Computed values

[r2SCAN+D3(BJ)] Na3VBr6 [C2], (100) surface, 13.4 Å film: maximum atom-resolved spin moment = 1.931 Bohr magnetons
[HSE03] VSn2PtSe8 [P2/m, No. 10]: maximum atom-resolved spin moment = 1.863 Bohr magnetons
[r2SCAN+rVV10] TiTaO4(001) [P21/c, No. 14], 10.1-Å-thick slab: maximum atom-resolved spin moment = 0.682 Bohr magnetons
[v2-sregTM] MnS [I-4m2]: maximum atom-resolved spin moment = 4.158 Bohr magnetons; vs lab value: MnS (α, Fm-3m): ordered moment 5 μB (for Mn, 4.2 K)
[r2SCAN] clinopyroxene CaFeGe2O6: maximum atom-resolved spin moment = 3.563 Bohr magnetons, density of electronic states g(E) within roughly 0.4 eV on either side of the Fermi level = 0.202 states/eV per atom, spin polarization near E_F = -95.17 %; vs lab value: ordered moment 4.4 μB (for Fe, 4 K, neutron powder diffraction)
[r2SCAN+D3(BJ)] Hg2MnTcF12 [C2/m, No. 12]: maximum atom-resolved spin moment = 2.783 Bohr magnetons
[HSE06] NaCrF6(001) [Fm-3m, No. 225], 12.2-Å-thick slab: maximum atom-resolved spin moment = 0.908 Bohr magnetons
[HISS] CdI2-type vanadium dibromide [P-3m1, No. 164], nanosheet, N = 2 layers (remark: not the ground state): maximum atom-resolved spin moment = 2.755 Bohr magnetons
[r2SCAN] Mn2CoO6 [C2/m, No. 12] (remark: not the ground state): maximum atom-resolved spin moment = 2.689 Bohr magnetons
[HSE12] Co3TlInO8 [Cm]: maximum atom-resolved spin moment = 0.566 Bohr magnetons
[MVS] PrCo2Si2 [I4/mmm, No. 139]: maximum atom-resolved spin moment = 1.889 Bohr magnetons
[HSE12s] VPtSSe3 [Cm, No. 8], nanosheet, N = 2 layers: maximum atom-resolved spin moment = 1.376 Bohr magnetons
[vdW-DF-cx] Mg4NiO5 [C2/m]: maximum atom-resolved spin moment = 1.523 Bohr magnetons
[MS-PBEl] rhombohedral KNbO3 [R3m], Ta substituting for K, 1 in 7 (remark: doubtful: differences from other cells or methods may come from unequal k-meshes, smearings or other settings): maximum atom-resolved spin moment = 0.605 Bohr magnetons
[TM] KRb2MoSe4 [I-42m, No. 121]: maximum atom-resolved spin moment = 0.769 Bohr magnetons
[BEEF-vdW] CuFeI4 [C2, No. 5]: maximum atom-resolved spin moment = 3.453 Bohr magnetons
[HSE06] La2NiPtO6 [C2/m, No. 12], Cr_{Ni}, substitution level 1/4 (remark: not the ground state; doubtful: differences from other cells or methods may come from unequal k-meshes, smearings or other settings): maximum atom-resolved spin moment = 3.125 Bohr magnetons
[HSE06] Mg2MnSe3(100) [Imm2, No. 44], 4.2-Å-thick slab (remark: not the ground state): maximum atom-resolved spin moment = 4.500 Bohr magnetons
[HISS] TaFePt14 [P4/mmm, No. 123]: maximum atom-resolved spin moment = 3.906 Bohr magnetons
[r2SCAN] TiVO4 [Pmc21, No. 26]: maximum atom-resolved spin moment = 0.800 Bohr magnetons
[HISS] HNiOCl(010) [R3m, No. 160], 9.7-Å-thick slab (remark: doubtful: the result may have an error that comes from the set-up or the analysis): maximum atom-resolved spin moment = 1.737 Bohr magnetons
[HSE06] V2Te3 [R-3c]: maximum atom-resolved spin moment = 2.144 Bohr magnetons
[PBEsol] Cu2NiGeS4 [Fmm2] (remark: doubtful): maximum atom-resolved spin moment = 0.234 Bohr magnetons
[HSE06] Li2NiO6I [R3, No. 146]: maximum atom-resolved spin moment = 1.248 Bohr magnetons